At the HSE06 hybrid DFT level, C4H12F4O2Te2Pb2 (P-1) (at 4.5 GPa) shows a calculated smallest direct gap of 4.196 eV. According to GLLB-SC, B20 RuSi (+0.8% strain applied along the [110] axis) has a calculated smallest direct gap of 0.424 eV. Experimentally, unstrained RuSi (P213) has a band gap of 0.31 eV (activated resistivity).